PBEsol+SOC gives rock-salt LiCl a V/N of 16 Å^3/atom. In experiments on it, the volume is 17.00 Å³/atom (diffraction).
DFT (LDA) predicts that Mg6CdZnSe8 in Cmmm, No. 65 ((100)-plane biaxial strain: +1%) has a V/N of 20 Å^3/atom.
DFT (PBEsol) gives spinel CoRh2O4 ((001)-plane biaxial strain: -2%) a V/N of 10 Å^3/atom.
DFT (PBEsol) gives Pt2Al3 in P-3m1, No. 164 a V/N of 16 Å^3/atom.